When monoclinic NaCrF4 (P21/c) is calculated with r2SCAN+U, the volume is 12 Å³ per atom. Experimentally, it has a volume of 12.66 Å³/atom (diffraction).